Calculations on AuBiH4 (space group Cmmm) (3 GPa) with optB88-vdW yield a volume of 12.6 Å³ per atom.
Calculations on NiPt3Si4 (space group Pm) (-2.4% biaxial strain in the (001) plane) with GGA-PBE yield a volume of 14.3 Å³ per atom.
Calculations on Mn3S2Se (space group I-4m2) (ferromagnetically ordered) with GGA-PBEsol yield a volume of 21.8 Å³ per atom.
Calculations on CuGaO2 (space group Cmc21) ((010) in-plane biaxial strain of +4.5%) with rev-vdW-DF2 yield a volume of 12.2 Å³ per atom. Experimentally, unstrained CuGaO2 (R-3m) has a volume of 11.32 Å³/atom (diffraction).
With MACE-MPA-0 (machine-learned potential), we obtain for YSc2In3N6 (space group Cm) a volume of 12.8 Å³ per atom.
Calculations on Co10B4CTe (space group I422) ((001) in-plane biaxial strain of -1%) with MACE-MPA-0 (machine-learned potential) yield a volume of 9.2 Å³ per atom.
Calculations on LaCeH6 (space group R-3m) ((11-20) in-plane biaxial strain of -2.4%) with PET-OMat-S (machine-learned potential) yield a volume of 10.1 Å³ per atom.
With PBE+U, we obtain for Na4Li2Mn3O6 (space group C2/c) a volume of 12.7 Å³ per atom.
Calculations on Co2NiSn2S2 (space group C2/m) (under uniaxial strain of +2% in the [001] direction) with MACE-MPA-0 (machine-learned potential) yield a volume of 16.0 Å³ per atom.
With GGA-PBEsol, we obtain for PtIrGeSi (space group Pm) a volume of 15.1 Å³ per atom.
Calculations on SeS2 (space group C2) ((010) in-plane biaxial strain of -2%) with r2SCAN+rVV10 yield a volume of 25.0 Å³ per atom.
Calculations on fluorite-type PtSn2 with WC yield a volume of 22.7 Å³ per atom. In the lab, it shows a volume of 22.19 Å³/atom (diffraction).
Calculations on NaMgAs (space group P4/nmm) ((001) in-plane biaxial strain of -2.25%) with PET-OMAD-S (machine-learned potential) yield a volume of 22.1 Å³ per atom. Experimentally, unstrained NaMgAs (P4/nmm) has a volume of 23.18 Å³/atom (diffraction).
Calculations on half-Heusler TiPtGe (space group F-43m) with r²SCAN yield a volume of 17.5 Å³ per atom.
Calculations on L12 Pt3Ni ((001) in-plane biaxial strain of +0.5%) with MEAM (force field) yield a volume of 14.1 Å³ per atom.
With rev-vdW-DF2, we obtain for MoSeTe (space group Pm) a volume of 23.0 Å³ per atom.